Calculated properties

Task: estimate the DFT-r2SCAN result for neutral O in an interstitial position in vanadium niobium carbide VNbC₂ (R3̄m) (28-atom cell, chemical potentials of the pure elements).
Answer: energy of formation 1.98 eV

Task: estimate the LAK result for In substituting for Pb (site 2 of 2) in Pb4SnTe5 (R-3m) (25% In).
Answer: theoretical gap between the highest occupied and lowest unoccupied levels 0.000 eV

Q: What does DFT-r2SCAN give for paraelectric LiTaO₃?
A: The atomic volume is 10.6 A^3/atom.
When LiTaO3 (R3c) is measured, the volume is 10.57 Å³/atom (293 K, diffraction).

Q: What does DFT-PBE give for a neutral S vacancy (site 3 of 3) in CdZn3S3Se (Cm) (under +1.6% of biaxial strain in the (001) plane (on the ordered crystal's own axes), 32-atom cell)?
A: The average outward displacement of the defect's nearest neighbors is -0.093 Å and the largest displacement of a host atom is 1.080 Å.